Simulation summary

BaLi$_{4}$Sb$_{2}$ (R$\bar{3}$m) was studied in DD-r2SCANH, where its calculated direct gap E$_{g}$,dir equals 1.999 eV. Within HSE06, Ga$_{2}$In$_{2}$LuN$_{5}$ (Imm2) is found to have a calculated direct gap E$_{g}$,dir of 1.774 eV and a hole effective mass (harmonic mean over directions) of 0.627 m_e. Sn$_{2}$ZrO$_{6}$ (P$\bar{3}$1m) (in the ZrGe$_{2}$O$_{6}$ lattice) was studied in GW (G0W0 from r2SCAN), where its calculated direct gap E$_{g}$,dir equals 7.282 eV. tolovkite (IrSbS) was studied in HSE06, where its calculated direct gap E$_{g}$,dir equals 2.341 eV. Ga$_{2}$BeSiN$_{4}$ (I$\bar{4}$2m) was studied in HSE06, where its calculated direct gap E$_{g}$,dir equals 4.861 eV. Within r2SCANh, BiGa$_{2}$As (P$\bar{4}$m2) (remark: doubtful: the k-mesh, or the interpolation on it, may be too coarse) is found to have a calculated direct gap E$_{g}$,dir of 0.195 eV. SrCsH$_{2}$F (P4/mmm) was studied in DD-r2SCANH+SOC, where its calculated direct gap E$_{g}$,dir equals 5.454 eV. beta′-molybdenum(VI) oxide (under biaxial strain of +1% in the (001) plane) was studied in DD-r2SCANH, where its calculated direct gap E$_{g}$,dir equals 2.794 eV. When MoO3 (orthorhombic alpha-MoO3, Pnma) is measured, the smallest direct gap is 3.2 eV (nanostructure, diffuse reflectance spectroscopy). Within r2SCAN, wurtzite-derived Mg$_{2}$PN$_{3}$ (uniaxial strain ε = -1% along [001]) is found to have a calculated direct gap E$_{g}$,dir of 5.042 eV. Within HSE06, Al$_{2}$B$_{4}$As$_{3}$Sb$_{3}$ (P3m1) (in the Ga$_{2}$B$_{4}$As$_{3}$Sb$_{3}$ lattice) is found to have a calculated direct gap E$_{g}$,dir of 1.048 eV. ordered AlP$_{0.4}$As$_{0.4}$Sb$_{0.2}$ (Imm2) was studied in HSE06, where its calculated direct gap E$_{g}$,dir equals 1.288 eV. BeCd2Te3 (P3m1) (-2.4% biaxial strain in the (0001) plane) was studied in HSE06, where its calculated direct gap E$_{g}$,dir equals 1.760 eV. Within mBEEF, GaAlN2 (R-3m) (at 1.5 GPa) is found to have a calculated direct gap E$_{g}$,dir of 3.573 eV. ordered ZnS$_{0.25}$Se$_{0.25}$Te$_{0.5}$ (Cm) was studied in r2SCAN+D3(BJ)-ATM, where its calculated direct gap E$_{g}$,dir equals 0.934 eV. chalcopyrite cadmium germanium phosphide (I$\bar{4}$2d) (-3% equibiaxial strain in (110), other strain components zero) was studied in rMGGAC, where its calculated direct gap E$_{g}$,dir equals 1.677 eV. When unstrained CdGeP2 (I-42d) is measured, the band gap is 1.7 eV (single crystal, absorption edge and electroreflectance). Within GW (G0W0 from HSE06), Be3CdZn2Se6 (P3m1) is found to have a calculated direct gap E$_{g}$,dir of 2.811 eV. Li$_{2}$SiS$_{3}$ (Cmc2$_{1}$) (at p = 4 GPa) was studied in DSH, where its calculated direct gap E$_{g}$,dir equals 5.275 eV. Mg2ZnO3 (Cc) (-1.2% biaxial strain in the (001) plane) was studied in HSE06, where its calculated direct gap E$_{g}$,dir equals 4.249 eV. Al$_{7}$As$_{2}$Sb$_{5}$ (R3m) (uniaxial strain ε = -1% along [11$\bar{2}$0]) was studied in HSE06, where its calculated direct gap E$_{g}$,dir equals 1.089 eV, its energy relative to the unstrained structure equals 0.808 meV/atom and its longitudinal stress in uniaxial tension (+) or compression (−) equals -0.947 GPa. Within HSE06+D3(BJ), In3GaSe2S2 (R3m) (+3% uniaxial strain along [11-20]) is found to have a calculated direct gap E$_{g}$,dir of 1.263 eV, an energy relative to the unstrained structure of 5.019 meV/atom and a longitudinal stress in uniaxial tension (+) or compression (−) of 2.063 GPa. CsCl-type CsBr (Pm-3m) was studied in QSGW, where its calculated direct gap E$_{g}$,dir equals 7.543 eV. As measured, it has a band gap of 7.3 eV. Lu$_{2}$MgO$_{4}$ (Imma) was studied in r2SCAN, where its calculated direct gap E$_{g}$,dir equals 4.171 eV. Within HSE06, vacancy-ordered double perovskite cesium zirconium bromide (Fm$\bar{3}$m) is found to have a calculated direct gap E$_{g}$,dir of 4.051 eV. Experiment gives Cs2ZrBr6 (Fm-3m) an optical gap of 3.76 eV (nanostructure, UV-visible absorption onset). InLaFr$_{2}$I$_{6}$ (Fm$\bar{3}$m) was studied in HSE06, where its calculated direct gap E$_{g}$,dir equals 3.209 eV.